Calculated properties

| compound | symmetry | case | theory | remark | result | measured |
|---|---|---|---|---|---|---|
| AlBAs₂ | P1 | Ge_As (site 6 of 6), site fraction 1/24 | r²SCAN | - | lattice constant a 3.640 Å; length of lattice vector b 6.571 Å; length of lattice vector c 9.697 Å; doped-site bond distance d_avg, averaged over the 4 nearest neighbours 2.297 Å; relative variation of the volume per atom -0.168 % | - |
| Ta₂Co₂AlSb | I4̄2d | (110) facet, 10.2 Å thick film | r²SCAN+rVV10 | doubtful: the gap is so narrow that the bands may be crossed or inverted | computed band gap 0.03 eV | - |
| Ru₂PtAl₃ | Cmmm | Ni_Al (14-fold site), site fraction 1/12 | PBEsol | - | density of states N(E) averaged over approximately EF ± 0.4 eV 0.441 states/eV per atom | - |
| CaMg₂Ti₂O₇ | Imm2 | La_Ca, site fraction 1/4 | DD-r²SCANH | doubtful: a hybrid seldom loses a moment, so this one has probably kept a false state from its start | computed maximum gap around the Fermi energy 4.141 eV; computed E_gap (HOMO-LUMO) 0.000 eV; total spin magnetic moment of the cell 0.000 μB; maximum spin magnetic moment on a single atom 0.000 μB | - |
| Sc₂GeTe | R3m | Sb_Te, site fraction 1/7 | r²SCAN | - | density of states N(E) averaged over approximately EF ± 0.4 eV 0.293 states/eV per atom | - |
| Mg₂Ag₃In | Cmmm | (010) facet, 13.9 Å thick film | PBEsol | - | surface energy per unit area 0.79 J/m2 | - |
| Au₂Ga₂Sb | P6₃/mmc | (0001) facet, 12.8 Å thick film | r²SCAN+SOC | - | density of states N(E) averaged over approximately EF ± 0.2 eV 0.320 states/eV per atom | - |
| Rb₂MgSnTe₄ | I4̄2m | - | SevenNet-l3i5 (machine-learned potential) | - | G_Hill 5.24 GPa; Hill-averaged Young's modulus 14.16 GPa; elastic tensor component C11 24.05 GPa; elastic tensor component C12 10.85 GPa; elastic tensor component C13 9.17 GPa; elastic tensor component C33 36.93 GPa | - |
| ZrP₂S₆ | P4₂/m | Pb_P, site fraction 1/8 | TASK | - | total spin magnetic moment of the cell 1 μB; maximum spin magnetic moment on a single atom 0.272 μB | - |
| CdHg₂SSe₂ | Cmc2₁ | - | PBEsol | without LO-TO splitting | ω_max(Γ) 271 1/cm | - |
| YSc2Pd4Zn | R-3m | (11-20) surface, 4.6 Å film | r²SCAN | - | computed band gap 0.00 eV | - |
| L12 Ni₃Ge | Pm3̄m | Si_Ge, site fraction 1/8 | SOGGA | - | substitution energy -0.75 eV | - |
| Ti₆MoCu | I4/mmm | - | PBEsol | - | density of states N(E) averaged over approximately EF ± 0.2 eV 1.198 states/eV per atom; G_Hill 51.61 GPa; Hill-averaged Young's modulus 137.3 GPa; elastic tensor component C11 197.5 GPa; elastic tensor component C12 101.0 GPa; elastic tensor component C13 112.2 GPa | - |
| SiS₂ | - | Ga_Si in a sheet, Ga doping level: 6.25% | PBEsol | doubtful | total spin magnetic moment of the cell 0.463 μB; maximum spin magnetic moment on a single atom 0.025 μB | - |
| Y₂ScGe₂ | P4/mbm | (100) facet, 10.9 Å thick film | SevenNet-0 (machine-learned potential) | - | surface energy per unit area 1.16 J/m2 | - |
| Al₅Se₈ | F4̄3m | (001) facet, 5.2 Å thick film | HSE06 | - | density of states N(E) averaged over approximately EF ± 0.2 eV 0.300 states/eV per atom | - |
| YLuCl₃F₃ | Fmm2 | - | PBEsol | - | average electron effective mass 0.77 mₑ | - |
| AuCu₂Zn | Pmmm | - | WC | - | density of states N(E) averaged over approximately EF ± 0.4 eV 0.289 states/eV per atom | - |
| HfTiCrIr | I4/mmm | - | r²SCAN | doubtful | bulk modulus 171 GPa | - |
| PdTeI | P4₂/mmc | S_Te, site fraction 1/8 | PBEsol+DMFT | - | largest lasting magnetic moment of any d shell in the paramagnetic regime 0.025 μB; max. instantaneous d moment 0.798 μB | - |
| La₄PtPd₃ | Pmm2 | V_La× (next to 3 Pd and 4 Pt), 32-atom supercell, referenced to the pure elements | PET-OMAD-S (machine-learned potential) | doubtful: it relaxed to a cell whose proportions differ from the given one's by over 8% | ΔEf 2.82 eV | - |
| Ti₆CoGa₂ | P6̄2m | V_Ti× (13-fold site), 27-atom supercell, referenced to the pure elements | r²SCAN+rVV10 | - | ΔEf 2.81 eV | - |
| Sr₃AlO | Pm3̄m | - | TASK | - | density of states N(E) averaged over approximately EF ± 0.4 eV 0.612 states/eV per atom | - |
| HfTi₂GeO₈ | Cm | Zr_Ti (5-fold site), site fraction 1/6 | DD-r²SCANH | - | computed maximum gap around the Fermi energy 5.157 eV; computed E_gap (HOMO-LUMO) 5.157 eV | - |
| Ti₃Ir₂Si₃ | Cmcm | Ag_Ir, site fraction 1/12 | vdW-DF-cx | - | density of states N(E) averaged over approximately EF ± 0.4 eV 0.655 states/eV per atom | - |
| TiMoSeTe₃ | C2/m | nanosheet, layer number N = 1 | LDA | doubtful: it includes the strain energy of another functional's geometry | E_form -0.41 eV atom⁻¹ | - |
| W₅S₇Se₃ | Cm | - | r²SCAN0 | - | computed maximum gap around the Fermi energy 2.350 eV; computed E_gap (HOMO-LUMO) 2.350 eV | WS1.4Se0.6 (alloy, P63/mmc): optical gap 1.81 eV (1 layer, micro-photoluminescence peak) |
| HgZnS₂ | - | slab model of the (112̄0) surface, film thickness ~8 Å, plane indexed on the ordered lattice, Se replacing the outermost S atoms | PBEsol+D3(BJ) | - | ionization energy 5.73 eV | - |
| CdZn₄Te₅ | Cm | V_Te× (site 2 of 5), 30-atom supercell, referenced to the pure elements | PBEsol | - | ΔEf 2.37 eV | - |
| In₄AsSb₃ | P1̄ | In_Sb× (site 1 of 2), 32-atom supercell, referenced to the pure elements | SevenNet-l3i5 (machine-learned potential) | doubtful | ΔEf -0.39 eV | - |
| IrCo₅ | Cm | (010) facet, 6.4 Å thick film | PBEsol | - | average distance from each atom to its closest neighbor 2.395 Å; z_max − z_min of the slab's atomic positions 5.101 Å; closest atom–atom distance 2.340 Å | - |
| TiSnSe₂Te₂ | P2/m | Sn_Ti×, 24-atom supercell, referenced to the pure elements | rVV10 | - | ΔEf 2.10 eV | - |